formula & symmetry & system & method & remark & result & expt. \\
\hline
InSbTeSe$_2$ & - & two-dimensional crystal & PET-OMat-S (machine-learned potential) & - & ΔH$_f$ -0.3 eV/atom & - \\
baddeleyite-type HfO$_2$ & - & - & PBE & - & cell parameter a 5.141 Å; length of lattice vector b 5.190 Å; cell length c 5.325 Å; mass density 9.984 g/cm^3; nearest-neighbor distance averaged over all atoms 2.080 Å; lattice angle β of the conventional cell 99.69 ° & a = 5.116, b = 5.172, c = 5.295 Å (on the paper's own axes), density = 10.108 g/cm³ (monoclinic, baddeleyite type, 298 K, X-ray density) \\
InAg$_2$(11$\bar{2}$0) surface & #160 & d$_{slab}$ = 6.1 Å & LDA & - & surface energy γ 0.9 J/m2 & - \\
SnPtS2Se2 & C2/m & sheet, 2 layers & HSE06@PBE & - & calculated minimum direct band gap 1.479 eV & - \\
HgPtMgSi & #186 & - & LDA & - & N(E) within ~0.4 eV of E$_F$ 0.351 states/eV per atom & - \\
Al$_4$Ni$_3$(001) surface & #12 & d$_{slab}$ = 13.6 Å & PBE & doubtful & N(E) within ~0.2 eV of E$_F$ 0.504 states/eV per atom & - \\
VCsAs$_2$Te$_7$(100) surface & #5 & d$_{slab}$ = 15.9 Å & AM05 & - & net magnetic moment μ 0.1 μB per atom & - \\
ordered Ta$_{0.5}$Nb$_{0.5}$Te$_4$ & #89 & - & r2SCAN & - & volume per atom 30 Å³/atom & - \\
NiPtGeSi(100) surface & #31 & d$_{slab}$ = 5.3 Å & PBEsol & - & surface energy γ 1.6 J/m2 & - \\
alpha-GeS & - & two-dimensional crystal, 2 monolayers & PBE0@PBE & - & VBM depth below vacuum 5.6 eV & GeS (orthorhombic layered, Pnma): ionisation energy = 5.74 eV (XPS) \\
InAl$_2$Ni & #10 & - & PET-OMat-S (machine-learned potential) & - & ΔH$_f$ 0.0 eV/atom & - \\
MoSeTe & #186 & $\mathrm{Mo_{Te}}^{0}$ defect, relative to the pure elements, supercell of 24 atoms & MACE-MPA-0 (machine-learned potential) & doubtful: it includes the strain energy of another functional's geometry & defect formation energy 3.0 eV & - \\
GeSi2N4 & P21/m & - & PBEsol & doubtful & ΔH$_f$ -0.8 eV/atom & - \\
Cu$_9$Ni & #187 & - & LDA & - & N(E) within ~0.4 eV of E$_F$ 0.451 states/eV per atom; maximum site-projected spin moment 0.013 μ_B & - \\
Al$_3$Ga$_2$InP$_6$ & #8 & $\mathrm{Zn_{Ga}}$ defect, substituted fraction x = 1/6 & PET-OMat-S (machine-learned potential) & - & ΔE$_{sub}$ 0.6 eV & - \\
WMoO6 & Pmc21 & sheet, 2 layers & PBE & - & calculated minimum direct band gap 1.575 eV & - \\